Computed values

- Mg3VO4 (Cmmm): r2SCAN+U calculated lowest direct bandgap 2.55 eV
- Ta<sub>5</sub>Ge<sub>3</sub>B (P6<sub>3</sub>/mcm), NSP calculation: DFT-PBE E<sub>form</sub> -0.45 eV per atom
- BiAg<sub>2</sub>Cs (P4/nmm): a learned potential, which relaxed it where DFT didn't MLIP-optimized volume 35.87 A^3/atom, formation energy of the structure optimised solely with a machine-learnt potential -0.130 eV per atom, MLIP hull distance at the MLIP-optimized geometry 118 meV per atom
- Mn<sub>3</sub>CoBa<sub>5</sub>O<sub>11</sub> (R3m): DFT-r2SCAN calculated band gap E<sub>g</sub> 0.13 eV
- Ce<sub>2</sub>SbP (R-3m): DFT-PBE E<sub>form</sub> -1.26 eV per atom
- Be<sub>2</sub>Co<sub>4</sub>CaB<sub>2</sub> (P-4): DFT-r2SCAN E<sub>form</sub> -0.14 eV per atom
- CdI2-type cobalt(II) iodide: r2SCAN+U+rVV10 magnetic moment 0.00 μB per atom
- LiMoF4 (Cmmm): DFT-r2SCAN volumetric mass density 4.27 g cm⁻³, formation energy with respect to competing phases -1 meV per atom, cohesion energy 4.58 eV per atom
- MgAgAs-type NiErSb: DFT-PBE average volume per atom 21.0 A^3/atom [lab value: volume 20.55 Å³/atom (diffraction)]
- BeCaGe (P4/nmm), NSP calculation: DFT-PBE volumetric mass density 3.59 g cm⁻³, cohesion energy 3.50 eV per atom, density of states at the Fermi level 0.16 per eV per atom
- Hf<sub>2</sub>Si<sub>2</sub>AsTe (P4/nmm), NSP calculation: DFT-r2SCAN elastic shear modulus 70 GPa, modulus of elasticity 171 GPa
- SnAg<sub>2</sub>Tl<sub>2</sub>Te<sub>4</sub> (P2/c): r2SCAN+rVV10 bulk modulus B 28 GPa
- LiBrO3 (R3m): DFT-r2SCAN volumetric mass density 2.73 g cm⁻³, cohesion energy 2.83 eV per atom [lab value: LiBrO3 (phase not stated): density 3.76 g/cm³ (298 K, X-ray)]
- AcCmO<sub>3</sub> (P3m1): DFT-r2SCAN average volume per atom 16.7 A^3/atom
- Zr<sub>3</sub>Bi<sub>2</sub>Lu<sub>3</sub>O<sub>8</sub> (P4/mmm): DFT-r2SCAN volumetric mass density 9.03 g cm⁻³, formation energy with respect to competing phases 45 meV per atom, cohesion energy 6.67 eV per atom, density of states at the Fermi level 0.17 per eV per atom
- FeLaPbBaO<sub>6</sub> (P-1): r2SCAN+U E<sub>form</sub> -2.38 eV per atom
- V<sub>2</sub>CP MAX phase (P6<sub>3</sub>/mmc): DFT-PBE E<sub>form</sub> -0.71 eV per atom
- CoTiP (Pnma): DFT-r2SCAN average volume per atom 12.0 A^3/atom
- In<sub>2</sub>Ni (Fm-3m): DFT-r2SCAN magnetic moment 0.00 μB per atom
- PdSeS (P2<sub>1</sub>2<sub>1</sub>2<sub>1</sub>): HSE06+D3 average volume per atom 19.6 A^3/atom
- NiCs<sub>2</sub>O<sub>3</sub> (Cmcm): r2SCAN+U volumetric mass density 4.64 g cm⁻³, formation energy with respect to competing phases 91 meV per atom
- Ti6Al2H (P-3m1): DFT-r2SCAN volumetric mass density 4.25 g cm⁻³, formation energy with respect to competing phases 9 meV per atom, cohesion energy 4.53 eV per atom, density of states at the Fermi level 0.59 per eV per atom
- PdFeKF<sub>6</sub> (Pmma): r2SCAN linear response width of the magnon spectrum calculated by linear response 350 meV, paramagnetic Curie temperature θ<sub>p</sub> from linear-response theory -522 K, magnon velocity from linear response 38.4 km s⁻¹
- Hf2Br3Cl3 (Cm): DFT-HSE06 calculated lowest direct bandgap 1.41 eV